When orthorhombic Cl3NY2 [#72] is calculated with r2SCAN+rVV10, the average volume per atom is 21 A^3/atom. In the lab, Cl3NY2 (C2/m) shows a volume of 21.86 Å³/atom (diffraction). We ran DFT-PBE on Y2Os3Pt [P63/mmc] (no spin) and found that its B0 is 196 GPa. When monoclinic Ac2InPt2 [#15] is calculated with DFT-r2SCAN, the ρ is 12.09 g/cm3, the formation energy ΔEcp relative to the most competing phases is 92 meV/atom, the cohesion energy is 5.21 eV/atom and the DOS at EF is 0.53 per eV per atom. We ran DFT-PBE on CeZrV2Ge2 [P21/m] and found that its total magnetic moment per atom is 0.0 Bohr magnetons per atom. When trigonal CsLuO8Rb2Ta2 [#164] is calculated with mBJ, the computed mBJ band gap indirectness (E_dir − Eg) is 0.00 eV. We ran DFT-r2SCAN on monoclinic NaO3V [#15] and found that its ρ is 3.47 g/cm3, its formation energy ΔEcp relative to the most competing phases is 152 meV/atom and its cohesion energy is 5.20 eV/atom. In experiments on NaO3V (β, metamunirite, Pnma), the density is 2.877 g/cm³ (synthetic, specific gravity). When monoclinic CuI3Zn [#8] is calculated with r2SCAN+rVV10, the total magnetic moment per atom is 0.0 Bohr magnetons per atom. When cubic Cs2F6FeK [#225] is calculated with r2SCAN+U, the ρ is 4.26 g/cm3 and the formation energy ΔEcp relative to the most competing phases is -45 meV/atom.